Calculated properties

| Crystal | Space group | Case | Functional | Remark | Result | experiment |
|---|---|---|---|---|---|---|
| La4BiSb3 | Pm-3m | -1.5% strain applied along the [001] axis | DFT-PBE | - | E_strained − E_unstrained 3.000 meV/atom; uniaxial stress σ (positive in tension) -1.800 GPa | - |
| Fe2NiPtB4 | Pm | - | DFT-r2SCAN | - | net spin moment 0.48 μB/atom | - |
| bct Sn | I4/mmm | - | DFT-PBEsol | - | mean density of states in a window of roughly ±0.2 eV centred on E_F 0.522 states/eV per atom; average Fermi velocity 15.51 10⁵ m/s; VRH shear modulus G 7.57 GPa; Young's modulus (Voigt–Reuss–Hill average) 21.64 GPa; elastic constant C11 66.39 GPa; elastic constant C12 51.86 GPa | Sn (I41/amd): shear modulus = 19 GPa (single crystal); Sn (tetragonal (white tin), I41/amd): Young's modulus = 53 GPa |
| ReMoS4 | R3m | - | PBE+D3(BJ) | - | mean density of states in a window of roughly ±0.2 eV centred on E_F 0.644 states/eV per atom | - |
| SnPbSeTe | P4/mmm | -3% strain applied along the [001] axis | PET-OMAD-S (machine-learned potential) | - | E_strained − E_unstrained 11.85 meV/atom; uniaxial stress σ (positive in tension) -4.501 GPa | - |
| Sn2SSe | - | two-dimensional crystal, uniaxial Δa/a_0 = -1.2%, with a the shortest lattice vector | DFT-PBE | - | E_strained − E_unstrained 0.716 meV/atom; 2D uniaxial stress σ (positive in tension) -0.418 N/m | - |
| Al3PN4 | P3m1 | using the Al3BN4 cell parameters | DFT-PBE | - | mean density of states in a window of roughly ±0.4 eV centred on E_F 0.169 states/eV per atom | - |
| rutile TiO2 | - | biaxially strained by -0.5% in the (001) plane | revPBE | - | mean atomic volume 10.8 Å^3/atom | unstrained TiO2 (P42/mnm): volume = 10.38 Å³/atom (diffraction) |
| VNbCN | R3m | - | DFT-PBEsol | - | E_form -0.89 eV per atom | - |
| Ta3TiC4 | Pmmm | +1.5% uniaxial strain along [010] | PET-MAD-S 1.6 (machine-learned potential) | - | mean atomic volume 11.0 Å^3/atom | - |
| 15R-SiC | - | biaxially strained by +1.2% in the (0001) plane | Vashishta (force field) | - | mean atomic volume 10.5 Å^3/atom | unstrained SiC (P3m1): volume = 10.34 Å³/atom (diffraction) |
| MgCd2ZnO4 | P3m1 | - | MACE-MPA-0+D3(BJ) (machine-learned potential) | - | mean atomic volume 14.2 Å^3/atom | - |
| CdCl2-type NiCl2 | - | biaxially strained by -1% in the (0001) plane | DFT (LDA) | doubtful | m_e* 1.04 m_0 | - |
| ZrWO5 | I4mm | - | DFT-PBE | doubtful | m_e* 0.44 m_0 | - |
| Zr4CrC2N3 | I4/mmm | - | DFT-PBEsol | - | mean density of states in a window of roughly ±0.2 eV centred on E_F 0.293 states/eV per atom; spin polarization P close to the Fermi level 13.94 %; maximum spin magnetic moment on a single atom 2.577 Bohr magnetons | - |
| MoN | P63/mmc | biaxially strained by -1% in the (0001) plane | DFT (LDA) | - | strain component in the direction normal to (0001) 0.573 % | - |
| Ti2ZnSn | Pmmm | at 1.5 GPa | DFT-PBEsol | - | mean atomic volume 16.5 Å^3/atom | - |
| 1T-HfS2 | P-3m1 | - | rev-vdW-DF2 | - | mean atomic volume 21.8 Å^3/atom | - |
| As2STe2 | R3m | - | PBE+D3(BJ) | - | computed VBM–CBM gap 0.27 eV | - |
| Ta2VOs | Fm-3m | - | DFT-PBE | - | bulk modulus 248 GPa | - |
| MoVSe4 | - | sheet, on the lattice of MoVS4 | DFT-r2SCAN | - | work function 5.37 eV | - |
| HfSi5N8 | Pm | - | GFN1-xTB (tight binding) | - | bulk modulus 163 GPa | - |
| 1T-MoTe2 | - | - | DFT (LDA) | - | computed VBM–CBM gap 0.00 eV | MoTe2 (2H): band gap = 1.0 eV (approximate value) |
| LiICl2 | R-3m | - | SevenNet-0 (machine-learned potential) | doubtful: it relaxed to a cell whose proportions differ from the given one's by over 8%; without LO-TO splitting | top zone-centre optical mode 459 cm-1 | - |
| HfTaSi2 | Cmmm | - | DFT-PBE | - | E_form -0.33 eV per atom | - |
| MoZrTiN3 | P3m1 | - | SevenNet-0 (machine-learned potential) | - | lowest optical-branch frequency at the BZ center (negative for an imaginary mode) 86.75 cm-1 | - |
| RuSi2 | Fm-3m | - | DFT-PBE | - | density ρ 5.681 g/cc; average nearest-neighbor distance ⟨d_NN⟩ 2.462 Å; a-axis length 5.686 Å; average Ru-site bond length (8 nearest neighbors) 2.462 Å | - |
| WSeO6 | P21 | - | DFT-PBEsol | - | computed E_g (direct) 1.278 eV | - |
| CoPt3Ge4 | Pm | +2.25% biaxial strain in the (001) plane, other dimensions held | DFT-PBE | - | mean density of states in a window of roughly ±0.2 eV centred on E_F 0.393 states/eV per atom; E_strained − E_unstrained 15.84 meV/atom; average in-plane stress (tensile positive) 6.857 GPa | - |
| AgAl3 | P4/mmm | biaxially strained by -1% in the (001) plane | PET-OMAD-S (machine-learned potential) | - | lowest optical-branch frequency at the BZ center (negative for an imaginary mode) 81.27 cm-1 | - |
| marshite (CuI) | - | biaxially strained by +2% in the (111) plane, cell otherwise fixed | GFN1-xTB (tight binding) | - | reciprocal of the direction-averaged inverse hole effective mass 0.958 m_0; E_strained − E_unstrained 8.755 meV/atom; average in-plane stress (tensile positive) 2.257 GPa | unstrained CuI (F-43m): hole mass = 1.4 m_e (from emission band temperature shift, exciton-electron collision emission) |
| GeO | - | two-dimensional crystal | DFT-PBEsol | - | EA 3.48 eV | - |